DFT results

According to HSE06 hybrid DFT, Be3CdHg3S7 [No. 160] has a calculated band gap of 1.21 eV. According to r2SCAN meta-GGA, La3Mg4Lu [No. 123] has a volume of 29.9 Å³/atom. At the r2SCAN meta-GGA level, LaAu6Si2 [P4/mmm] (+0.8% biaxial strain in the (001) plane) shows a strain normal to the (001) plane of -1.189 %. At the HSE12s level, Ti5Ta [No. 189] shows a density of states within about 0.2 eV of the Fermi level of 0.987 states/eV per atom, a shear modulus (Hill average) of 48.81 GPa, a Young's modulus (Hill average) of 131.4 GPa, an elastic constant C11 of 205.8 GPa, an elastic constant C12 of 140.1 GPa and an elastic constant C13 of 79.12 GPa. At the SevenNet-l3i5 (machine-learned potential) level, BaSrSc4O8 [No. 162] shows a shear modulus (Hill average) of 21.41 GPa, a Young's modulus (Hill average) of 58.48 GPa, an elastic constant C11 of 111.4 GPa, an elastic constant C12 of 86.53 GPa, an elastic constant C13 of 42.98 GPa and an elastic constant C33 of 98.13 GPa. At the r2SCAN meta-GGA level, Re5Ga [No. 65] shows a density of states within about 0.2 eV of the Fermi level of 0.887 states/eV per atom, a shear modulus (Hill average) of 71.30 GPa, a Young's modulus (Hill average) of 199.1 GPa, a Poisson's ratio (Hill average) of 0.396, a longitudinal speed of sound in a polycrystal of 4.686 km/s and a transverse speed of sound in a polycrystal of 1.943 km/s. According to r2SCAN meta-GGA, MnAu2Ag6 [No. 2] (+2% uniaxial strain along [100], other dimensions held) has a density of states within about 0.2 eV of the Fermi level of 0.302 states/eV per atom, a spin polarisation near the Fermi level of -12.92 % and a largest spin moment on one atom of 4.158 μB. According to SevenNet-l3i5 (machine-learned potential), CaScAl4 [No. 51] has a formation energy of -0.39 eV/atom. At the r2SCAN meta-GGA level, chalcopyrite CuInS2 [I-42d] (at 3 GPa) shows a volume of 20.4 Å³/atom. As measured, CuInS2 (I-42d) at ambient pressure has a volume of 21.04 Å³/atom (diffraction). At the HSE06 hybrid DFT level, Ba2Cu2Cd2Te5 [C2/m] shows a calculated band gap of 1.57 eV. At the HSE06 hybrid DFT level, Ag7Pb3 [No. 12] (at 10 GPa) shows a volume of 18.8 Å³/atom. At the LAK level, CrSi [P213] (-4.5% uniaxial strain along [110], other dimensions held) shows a density of states within about 0.2 eV of the Fermi level of 0.890 states/eV per atom. At the BEEF-vdW level, Ta3TiRh4Cu16 [No. 215] (at 4 GPa) shows a calculated band gap of 0.00 eV. According to r2SCAN meta-GGA, Li2KICl2 [No. 121] (remark: doubtful) has a hole mass (harmonic mean over directions) of 2.146 m_e. According to HSE06 hybrid DFT, BaAgPO4 [No. 82] has an onset of strong absorption (10 per μm) of 7.172 eV, a reflectance at 589 nm of 5.130 %, a refractive index at 589 nm of 1.586, an extinction coefficient at 589 nm of 0.000, a refractive index at 193 nm of 1.782 and an extinction coefficient at 193 nm of 0.100. At the HSE06 hybrid DFT level, CaPdSn2 [No. 63] (on the lattice of BaPdSn2) shows a calculated band gap of 0.00 eV. According to r2SCAN meta-GGA, Mn2S3 [No. 167] (-1% biaxial strain in the (0001) plane) has a net magnetic moment of 0.00 μB/atom. At the r2SCAN meta-GGA level, GdPd2Ga3 [No. 191] (on the lattice of GdPd2Al3) shows a net magnetic moment of 1.21 μB/atom. At the DFT (PBEsol) level, VPt [No. 123] shows a volume of 13.8 Å³/atom. As measured, it has a volume of 14.08 Å³/atom (diffraction). At the rigid-ion Morse (force field) level, ZrTiGe2O8 [No. 82] (+1.2% biaxial strain in the (001) plane) shows an energy relative to the unstrained cell of 5.321 meV/atom and a mean in-plane stress, positive in tension of 6.559 GPa. At the PET-OMat-S (machine-learned potential) level, Ti4FeRh [No. 123] shows a lowest optical phonon at the zone centre (negative if imaginary) of 104.6 cm⁻¹. According to r2SCAN meta-GGA, MnFe2In [No. 123] (remark: without LO-TO splitting) has a highest zone-center phonon frequency of 266 cm-1. According to HSE06 hybrid DFT, Mg2CdHgTe4 [No. 82] (+3% biaxial strain in the (001) plane) has a strain normal to the (001) plane of -3.992 %. At the r2SCAN meta-GGA level, LaRhAl4Si2 [No. 123] shows an elastic constant C33 of 184.1 GPa, an elastic constant C44 of 69.71 GPa, a Poisson's ratio (Hill average) of 0.282, a longitudinal speed of sound in a polycrystal of 6.204 km/s, a transverse speed of sound in a polycrystal of 3.421 km/s and an elastic Debye temperature of 432.0 K. Measurements on it find a Debye temperature of 391 K (calorimetric, T^3 term of the heat capacity below 7 K). At the HSE06 hybrid DFT level, ordered In0.5Sc0.5N [No. 164] (P-3m1 order with 50% unlike pairs) shows a lattice constant a of 3.731 Å, a lattice constant c of 9.297 Å, a density of 5.564 g/cm³ and a mean distance to the nearest neighbour of 2.154 Å. At the LAK level, Cd4SnSiO8 [No. 10] (at 6 GPa) shows a mean electron effective mass of 0.21 m_e. At the r2SCAN meta-GGA level, Ta6Al7 [No. 166] (-2% uniaxial strain along [11-20]) shows a volume of 15.9 Å³/atom. According to DFT-LDA, high quartz (SiO2) (-0.8% uniaxial strain along [0001]) has an energy relative to the unstrained cell of 0.275 meV/atom and a uniaxial stress, positive in tension of -0.756 GPa. According to DFT (PBEsol), Y3Fe5O12 garnet has a density of states within about 0.4 eV of the Fermi level of 0.448 states/eV per atom, a spin polarisation near the Fermi level of -88.74 % and a largest spin moment on one atom of 3.379 μB. Experimentally, it has an ordered moment of 3.75 μB (garnet, for Fe, octahedral (a) site, polarized neutron diffraction). At the HSE06+D3 level, C6H4BClF3AsO2 [C2/c] shows a mean electron effective mass of 6.89 m_e. At the r2SCAN meta-GGA level, Sr2RuFeO6 [No. 12] shows a density of states within about 0.2 eV of the Fermi level of 0.202 states/eV per atom, a spin polarisation near the Fermi level of 21.95 % and a largest spin moment on one atom of 3.811 μB. At the HSE06 hybrid DFT level, C15 NbCo2 [Fd-3m] shows a bulk modulus of 254 GPa.